Simulation summary

crystal  symmetry  case  theory  volume per atom [Å³/atom]  observed
α-quartz SiO2  P3_121  under 10 GPa pressure  DFT (PBE)  11.0  SiO2 (P3221) at ambient pressure: volume = 12.54 Å³/atom (diffraction)
α-Sn  Fd-3m  -  WC  34.7  volume = 34.19 Å³/atom (diffraction)
Mo4Re2Fe7  R-3m  -  DFT (PBE)  12.7  -
trigonal MoSeTe  P-3m1  (0001) in-plane biaxial strain of -3.6%  PET-OMAD-S+D3(BJ) (machine-learned potential)  19.7  -